r2SCAN+U run on Li2AlCrO4 (C2/m) finished: formation energy = -2.72 eV/atom
HSEsol run on sodium barium indium arsenide NaBaInAs2 (I-4m2) finished: formation energy = -0.76 eV/atom
DFT (r2SCAN) run on rubidium copper fluoride Rb3CuF5 (Immm) (remark: the magnetic order is undecided) finished: net magnetization = 0.11 μB per atom
hybrid DFT (HSE06) run on potassium zinc telluride K2ZnTe2 (Ibam) finished: computed minimum direct energy gap = 3.09 eV [experimental value: band gap 3.0 eV (powder, optical)]
DFT (r2SCAN) run on Ni2SeS (P-6m2) finished: D_calc = 6.28 g/cc, formation energy with respect to competing phases = 16 meV per atom, cohesive energy of the solid = 4.10 eV/atom
DFT (r2SCAN) run on potassium iridium germanide KIrGe3 (I4mm) finished: formation energy = -0.17 eV/atom
hybrid DFT (HSE06) run on cesium zinc tin arsenide Cs2Zn3SnAs4 (P42/mcm) finished: computed band gap = 0.42 eV
hybrid DFT (HSE06) run on palladium platinum iodide PdPtI4 (P21) finished: computed band gap = 1.45 eV
HSEsol run on BaCsPS4 (Pnma) finished: formation energy = -1.38 eV/atom
DFT (r2SCAN) run on YbBa2SbO6 (Fm-3m) finished: volume per atom = 14.7 Å3/atom [experimental value: volume 14.65 Å³/atom (diffraction)]
r2SCAN+U run on silver uranium fluoride AgUF6 (R-3) finished: formation energy = -3.12 eV/atom
DFT-PBEsol run on CdPoO3 (R3c) finished: D_calc = 8.38 g/cc
r2SCANh run on magnesium zinc sulfide Mg3ZnS4 (P63mc) finished: volume per atom = 21.9 Å3/atom
r2SCAN+U run on NiNa4SbO6 (C2) (remark: the magnetic order is undecided) finished: net magnetization = 0.08 μB per atom
r2SCAN+U run on strontium cobalt oxide Sr2Co2O5 (Amm2) finished: largest site-resolved magnetic moment = 2.76 μB, J_s = 0.10 T, energy gain of the FM state over the most stable alternative spin configuration = -54 meV per magnetic atom [experimental value: SrCoO2.5 (Ima2): ordered moment 3.12 μB (for Co, give or take 0.13, the larger of two, on the octahedral site, at 10 K, by neutron diffraction, on a powder)]
DFT (r2SCAN) run on GaAsH2 (P213) finished: net magnetization = 0.00 μB per atom
DFT (r2SCAN) run on scandium carbide Sc2C (P-3m1) finished: largest site-resolved magnetic moment = 0.06 μB, absolute spin polarisation at the Fermi level = 43 %
the learned potential PET-MAD, at its own relaxed structure and not DFT's run on BeSiO3 (Ibca) finished: MLIP-relaxed volume = 10.73 Å3/atom, formation energy from a machine learning potential at its own optimized geometries = -2.974 eV/atom, energy relative to competing phases from a machine-learning potential at its own optimized geometries = 45 meV per atom
hybrid DFT (HSE06) run on rubidium potassium platinum selenide Rb2K2PtSe5 (Pmma) finished: computed band gap = 1.91 eV
diffusion Monte Carlo on cohesion (with LDA's fixed nodes, against r2SCAN+rVV10) run on Y4Rb3Sb3S12 (P-1) finished: DMC correction to E_coh = -0.12 eV/atom
DFT (r2SCAN) run on Mg2NCl (R-3m) finished: net magnetization = 0.00 μB per atom
DFT-PBE run on Ba2S3 (Immm) finished: net magnetization = 0.00 μB per atom
r2SCAN+U run on Cs3NiO4 (P-1) (remark: the magnetic order is undecided) finished: largest site-resolved magnetic moment = 0.74 μB, J_s = 0.06 T, absolute spin polarisation at the Fermi level = 100 %, energy gain of the FM state over the most stable alternative spin configuration = 3 meV per magnetic atom
hybrid DFT (HSE06) run on LaSeS (Immm) finished: computed band gap = 2.03 eV
DFT (r2SCAN) run on LiBe6H13 (P21/c) finished: computed band gap = 4.65 eV
hybrid DFT (HSE06) run on LiAlC2O6 (I-42d) finished: computed minimum direct energy gap = 7.21 eV, D_calc = 2.08 g/cc, formation energy with respect to competing phases = 116 meV per atom
r2SCAN+U run on chromium fluoride Cr3F7 (C2/c) finished: largest site-resolved magnetic moment = 3.06 μB, J_s = 0.00 T, energy gain of the FM state over the most stable alternative spin configuration = -9 meV per magnetic atom
r2SCANh run on Pb2BaTeO6 (C2/m) finished: computed band gap = 3.20 eV
DFT (r2SCAN) run on Ba-Pt-Zn compound BaPt2Zn3 (Cmcm) finished: D_calc = 10.00 g/cc, formation energy with respect to competing phases = 7 meV per atom, cohesive energy of the solid = 3.59 eV/atom, density of states at the Fermi energy = 0.30 per eV per atom
DFT (r2SCAN) run on LiNi2ScO4 (Cmmm) finished: D_calc = 5.17 g/cc, formation energy with respect to competing phases = 29 meV per atom, cohesive energy of the solid = 5.46 eV/atom
r2SCAN0 run on Fr2NaLaCl6 (Fm-3m) finished: computed band gap = 7.51 eV
DFT (r2SCAN) run on copper vanadium oxide CuVO2 (P63/mmc) finished: formation energy = -1.86 eV/atom